Simulation summary

| compound | space group | case | functional | remark | result | observed |
|---|---|---|---|---|---|---|
| SnPtSe4 | P-3m1 | - | LDA | - | density of electronic states g(E) within roughly 0.4 eV on either side of the Fermi level 0.218 states/eV per atom | - |
| hexagonal NbMo3S8 | P-6m2, no. 187 | P incorporated on the S sublattice (P_S) (site 4 of 4), 12.5% P | r2SCAN+D3(BJ) | doubtful | density of electronic states g(E) within roughly 0.4 eV on either side of the Fermi level 0.364 states/eV per atom | - |
| rhombohedral GaBSb2 | R3m, no. 160 | neutral Sb-on-B antisite (Sb_B), 28-atom cell | PBE | - | density of electronic states g(E) within roughly 0.4 eV on either side of the Fermi level 0.118 states/eV per atom | - |
| tetragonal Ta2HfC3 | I4/mmm, no. 139 | O incorporated on the C sublattice (O_C) (next to 4 Hf and 2 Ta), 1 in 15 | PBE | - | density of electronic states g(E) within roughly 0.4 eV on either side of the Fermi level 0.276 states/eV per atom | - |
| tetragonal HfC | I4/mmm, no. 139 | under +0.5% of biaxial strain in the (001) plane | SCAN | - | density of electronic states g(E) within roughly 0.4 eV on either side of the Fermi level 0.130 states/eV per atom | - |
| RuFeNiAl | F-43m | Pt substituting for Ru, 1 in 8 | PBE | - | density of electronic states g(E) within roughly 0.4 eV on either side of the Fermi level 0.767 states/eV per atom; net μ_spin per cell 31.73 Bohr magnetons; highest spin moment of any atom 2.987 Bohr magnetons | - |
| face-centered cubic Co | - | - | TPSS | - | density of electronic states g(E) within roughly 0.4 eV on either side of the Fermi level 1.064 states/eV per atom; DOS spin polarization near EF -71.49 %; highest spin moment of any atom 1.686 Bohr magnetons | Co (cubic close-packed (fcc), nanocrystalline, Fm-3m): ordered moment = 1.8 μB (film, 21.6 nm, for Co, 300 K, SQUID magnetometry) |
| La2Al2I | P63/mmc | - | rSCAN | - | density of electronic states g(E) within roughly 0.4 eV on either side of the Fermi level 0.425 states/eV per atom | - |
| rhombohedral Zr2Al4C5 | R-3m, no. 166 | - | PBE | - | density of electronic states g(E) within roughly 0.4 eV on either side of the Fermi level 0.149 states/eV per atom | - |
| L10 PdPt | P4/mmm | - | optB86b-vdW | doubtful | density of electronic states g(E) within roughly 0.4 eV on either side of the Fermi level 1.552 states/eV per atom | - |
| α-SnO | - | Sb incorporated on the Sn sublattice (Sb_Sn), 6.25% Sb | r2SCAN+D3(BJ) | - | density of electronic states g(E) within roughly 0.4 eV on either side of the Fermi level 0.060 states/eV per atom | - |
| ε-SnAg3 | Pmmn, no. 59 | Cd incorporated on the Ag sublattice (Cd_Ag) (site 2 of 2), 1 in 24 | PBE | - | density of electronic states g(E) within roughly 0.4 eV on either side of the Fermi level 0.288 states/eV per atom | - |
| rhombohedral Ge4Si3C | R3m, no. 160 | Ga incorporated on the Si sublattice (Ga_Si) (site 1 of 3), 1 in 12 | vdW-DF-cx | - | density of electronic states g(E) within roughly 0.4 eV on either side of the Fermi level 0.119 states/eV per atom | - |
| LiSr4Mg | I422 | In substituting for Li, 1 in 4 | PW91 | - | density of electronic states g(E) within roughly 0.4 eV on either side of the Fermi level 1.128 states/eV per atom | - |
| hexagonal Nb3CN2 | P-6m2, no. 187 | neutral interstitial N (N_i), 24-atom cell | PBEsol | - | density of electronic states g(E) within roughly 0.4 eV on either side of the Fermi level 0.236 states/eV per atom | - |
| ZrTiN2 | P4/mmm | neutral Ti vacancy, 32-atom cell | PBE | - | density of electronic states g(E) within roughly 0.4 eV on either side of the Fermi level 0.388 states/eV per atom | - |
| Cd3Ag3Sn2 | Pmm2 | - | WC | - | density of electronic states g(E) within roughly 0.4 eV on either side of the Fermi level 0.338 states/eV per atom | - |
| orthorhombic PdSe2 | Pbca | - | r2SCAN+rVV10 | - | density of electronic states g(E) within roughly 0.4 eV on either side of the Fermi level 0.569 states/eV per atom | - |
| tetragonal Ta2TiN3 | I4/mmm, no. 139 | neutral Ti-on-Ta antisite (Ti_Ta), 30-atom cell | r²SCAN | - | density of electronic states g(E) within roughly 0.4 eV on either side of the Fermi level 0.403 states/eV per atom | - |
| tetragonal Al2NiRu | P4/mmm, no. 123 | neutral vacant Ru site (Va_Ru), under -3% of biaxial strain in the (001) plane, 32-atom cell | PBEsol | - | density of electronic states g(E) within roughly 0.4 eV on either side of the Fermi level 0.462 states/eV per atom | - |
| HfNbS4 | P-3m1 | neutral Hf vacancy, 24-atom cell | PBE+D3(BJ) | - | density of electronic states g(E) within roughly 0.4 eV on either side of the Fermi level 0.650 states/eV per atom | - |
| rhombohedral Ti3Hf2CN4 | R3m, no. 160 | neutral N-on-C antisite (N_C), 40-atom cell | PBEsol | - | density of electronic states g(E) within roughly 0.4 eV on either side of the Fermi level 0.351 states/eV per atom | - |
| TaWSe4 | - | sheet | PBE | doubtful | density of electronic states g(E) within roughly 0.4 eV on either side of the Fermi level 0.484 states/eV per atom | - |
| trigonal Mo2WTaSe8 | P3m1, no. 156 | - | PBE+D3(BJ) | - | density of electronic states g(E) within roughly 0.4 eV on either side of the Fermi level 0.203 states/eV per atom | - |
| Fe2CoNiB4 | Pm | - | PW91 | - | density of electronic states g(E) within roughly 0.4 eV on either side of the Fermi level 0.497 states/eV per atom; DOS spin polarization near EF -39.76 %; highest spin moment of any atom 0.658 Bohr magnetons | - |
| WVS2Se2 | P3m1 | neutral W vacancy, 24-atom cell | vdW-DF-cx | - | density of electronic states g(E) within roughly 0.4 eV on either side of the Fermi level 0.588 states/eV per atom; DOS spin polarization near EF -6.39 %; net μ_spin per cell 2.659 Bohr magnetons; highest spin moment of any atom 0.631 Bohr magnetons | - |
| rhombohedral ordered HgS0.5Te0.5 | R3m, no. 160 | Bi incorporated on the Te sublattice (Bi_Te), 1 in 7 | PBEsol | - | density of electronic states g(E) within roughly 0.4 eV on either side of the Fermi level 0.174 states/eV per atom | - |
| CuCr2S4 | I41/amd | neutral Cu-on-Cr antisite, 28-atom cell | PBEsol | - | density of electronic states g(E) within roughly 0.4 eV on either side of the Fermi level 0.466 states/eV per atom; DOS spin polarization near EF 58.66 %; net μ_spin per cell 15.64 Bohr magnetons; highest spin moment of any atom 2.380 Bohr magnetons | - |
| Ta3NbC4 | I4/mmm | neutral C vacancy (next to 1 Nb and 5 Ta), 32-atom cell | r²SCAN | - | density of electronic states g(E) within roughly 0.4 eV on either side of the Fermi level 0.308 states/eV per atom | - |
| trigonal Al3Pt2 | P-3m1, no. 164 | Si incorporated on the Al sublattice (Si_Al) (6-fold site), 1 in 18 | PBE | - | density of electronic states g(E) within roughly 0.4 eV on either side of the Fermi level 0.191 states/eV per atom | - |
| rhombohedral GeSi2C2 | R3m, no. 160 | - | GFN1-xTB (tight binding) | - | density of electronic states g(E) within roughly 0.4 eV on either side of the Fermi level 0.093 states/eV per atom | - |
| trigonal TaHfS3Se | P3m1, no. 156 | neutral H at an interstitial site (H_i), 24-atom cell | rev-vdW-DF2 | - | density of electronic states g(E) within roughly 0.4 eV on either side of the Fermi level 0.317 states/eV per atom | - |